DFT results

According to HSE06+D3, Fe₄O₅ (Cmcm, orthorhombic) (remark: D3 may have made this false) has an atomic volume of 10 Å^3/atom. When it is measured, the volume is 9.94 Å³/atom (diffraction).